DFT results

PBEsol+D3 run on Zn2PBr, 2D sheet, -1.5% uniaxial strain along the shortest lattice vector (remark: doubtful) finished: electron affinity = 3.79 eV
DFT (r2SCAN) run on trigonal InLiTe2 (space group P3m1, trigonal) finished: mean atomic volume = 33.2 Å3/atom
DFT-PBE run on BiSb (space group P63/mmc) (remark: doubtful: it includes the strain energy of another functional's geometry) finished: energy per atom referenced to the P2/m structure = 77.72 meV/atom
DFT (LDA) run on trigonal ordered Ge0.25Si0.75 (space group P3m1, trigonal) (remark: without LO-TO splitting) finished: highest Γ-point phonon frequency = 495 cm⁻¹; vs experiment: Ge0.25Si0.75 (diamond-type random alloy, Fd-3m): highest zone-centre phonon 502 cm⁻¹ (film, 300 K, Raman scattering)